Ge2SiO6 (space group P312) by r2SCAN+rVV10 → enthalpy of formation -2.14 eV per atom
RbTe4 (space group P21/c) by r2SCAN+rVV10 → enthalpy of formation -0.43 eV per atom
YNi3Be2 (space group P6/mmm) by r2SCAN+rVV10 → enthalpy of formation -0.32 eV per atom
zircon-type YAsO4 by r²SCAN → enthalpy of formation -2.61 eV per atom
K4Nb3SbO12 (space group R-3m) by r²SCAN → enthalpy of formation -2.52 eV per atom
CsBO2 (space group R-3c) by r2SCAN+rVV10 → enthalpy of formation -2.47 eV per atom; vs expt.: formation enthalpy = -972 kJ/mol (298 K)
SrPd9Sb2P3 (space group P63/mmc) by r²SCAN → enthalpy of formation -0.63 eV per atom
BaGe2Se5 (space group Fd-3m) by r2SCAN+rVV10 → enthalpy of formation -0.86 eV per atom
LaSeBr (space group P21/c) by r2SCAN+rVV10 → enthalpy of formation -2.31 eV per atom
LiGeClF2 (space group P21/m) by r2SCAN+rVV10 → enthalpy of formation -2.21 eV per atom
Y2Ti2O7 (space group P21) by PBE0 → enthalpy of formation -3.53 eV per atom; vs expt.: Y2Ti2O7 (Fd-3m): formation enthalpy = -3870 kJ/mol (powder, 298.15 K, oxide melt solution calorimetry)
K2TiNiH6 (space group P4/mmm) by r2SCAN+rVV10 → enthalpy of formation -0.14 eV per atom